Computed values

r²SCAN+rVV10 predicts that AlCuCo (100) (space group P2_1/m) (11.5 Å thick) has a magnetization M of 0.56 Bohr magnetons per atom.

SOGGA predicts that CoFe2Mn2 (010) (space group Fmmm) (5.9 Å thick) (remark: doubtful) has a magnetization M of 1.14 Bohr magnetons per atom.

PBEsol gives CoSrTeO5 (space group C2/c) a magnetization M of 0.38 Bohr magnetons per atom.

r²SCAN predicts that Cu3NiRuCo2 (space group Amm2) has a magnetization M of 0.85 Bohr magnetons per atom.

HISS gives Co3Se4 (space group C2/m) a magnetization M of 0.43 Bohr magnetons per atom.

HSE06 gives MnTe2 (001) (space group Pa-3) (6.3 Å thick) a magnetization M of 1.21 Bohr magnetons per atom.

r²SCAN predicts that NiSc5Mg4 (110) (space group P4/mmm) (9.0 Å thick) has a magnetization M of 0.24 Bohr magnetons per atom.

HSE12s predicts that Ni8Fe3 (001) (space group C2/m) (8.6 Å thick) (remark: doubtful: the run may have ended in a false, metastable or unconverged electronic or spin state) has a magnetization M of 1.55 Bohr magnetons per atom.

PBEsol gives the (110) surface of Co3Pt5 (space group P4/mmm) (7.6 Å film) a magnetization M of 0.96 Bohr magnetons per atom.

PBEsol+SOC predicts that MnMg2I6 (space group P-31m) has a magnetization M of 0.55 Bohr magnetons per atom.

r²SCAN gives CoRb2F6 (space group Fm-3m) a magnetization M of 0.56 Bohr magnetons per atom.

rMS-RPBEl predicts that a (0001) slab of PdCo (approx. thickness: 8 Å, orientation: {111} (parent cubic basis), substitution: Ru for outermost Pd) has a magnetization M of 1.15 Bohr magnetons per atom.

PBEsol predicts that HoNa3Cl6 (010) (space group P2_1/c) (3.6 Å thick) has a magnetization M of 0.40 Bohr magnetons per atom.

HSE06 predicts that GaMnGe (001) (space group I4/mmm) (23.0 Å thick) has a magnetization M of 1.10 Bohr magnetons per atom.

Experiment gives UCuAs2 (P4/nmm) a saturation moment per atom of 0.3175 μB (single crystal, magnetisation). PBEsol+SOC predicts that UCuAs2 (space group P4/nmm) has a magnetization M of 0.42 Bohr magnetons per atom.

Experiment gives DyOCl (P4/nmm) a saturation moment per atom of 3.067 μB (tetragonal PbFCl-type, single crystal, in a saturating field, along a, 2 K, magnetometry). r²SCAN predicts that tetragonal DyOCl has a magnetization M of 1.67 Bohr magnetons per atom.

r²SCAN gives a (010) slab of Ni3Pt3Co (thickness: approx. 7 Å, indexing: ordered cell, substitution: Pd for outermost Pt) a magnetization M of 0.79 Bohr magnetons per atom.

LDA gives an isolated sheet of Re2CoO8 (space group P-3m1) (thickness 1 layer) a magnetization M of 0.27 Bohr magnetons per atom.

PBEsol gives Au4Pd4Cr (space group I4/mmm) (remark: not the ground state) a magnetization M of 0.39 Bohr magnetons per atom.

PBEsol gives SnFe3Ge (10-11) (space group R-3m) (8.5 Å thick) a magnetization M of 1.07 Bohr magnetons per atom.

r²SCAN gives Ag2Cu2PdNi7 (space group P1) a magnetization M of 0.38 Bohr magnetons per atom.

r²SCAN predicts that SmKS2 (11-20) (space group R-3m) (4.1 Å thick) has a magnetization M of 1.25 Bohr magnetons per atom.

PBEsol gives Sn2GaFe5 (space group Cmmm) a magnetization M of 1.23 Bohr magnetons per atom.

rVV10 gives a sheet of Hf3VS4Se4 (space group Pm) (1 layer) a magnetization M of 0.09 Bohr magnetons per atom.